With HSE06, we obtain for Nb3SBr4Cl3 in P3m1 a calculated band gap of 1.71 eV. Calculations on Co2Fe2ErB in Cmm2, no. 35 with r²SCAN (remark: 4f levels left out) yield a calculated band gap of 0.00 eV. With r²SCAN0, we obtain for magnesium orthostannate (Mg2SnO4) in Cmc2_1, no. 36 a calculated band gap of 5.75 eV. Calculations on orthorhombic MgSiN2 in Pna21 with HSE06 yield a calculated band gap of 5.60 eV. Measurements on it find a band gap of 5.6 eV (X-ray emission and absorption). With HSE06, we obtain for Mg3SeS2 in P-3m1 a calculated band gap of 2.94 eV. Calculations on MnSb2O6 in P-31m with HSE06 yield a calculated band gap of 2.91 eV. When MnSb2O6 (P321) is measured, the band gap is 1.78 eV (nanostructure, photoacoustic spectroscopy). Calculations on ordered Hf0.8Ti0.2N in R-3m, no. 166 with r²SCAN yield a calculated band gap of 0.00 eV. Calculations on GaCdAgTe3 in Cc, no. 9 with r²SCAN+rVV10 yield a calculated band gap of 0.66 eV. With r²SCAN, we obtain for monoclinic aluminum orthoniobate a calculated band gap of 4.04 eV. With r²SCANh, we obtain for calcite LuBO3 in R-3c a calculated band gap of 6.72 eV. Calculations on chalcopyrite SnBeAs2 with DD-RSH-CAM with spin-orbit coupling yield a calculated band gap of 1.22 eV. Calculations on ordered Mg0.125Zn0.875O in P3m1, no. 156 with DD-RSH-CAM with spin-orbit coupling yield a calculated band gap of 4.37 eV.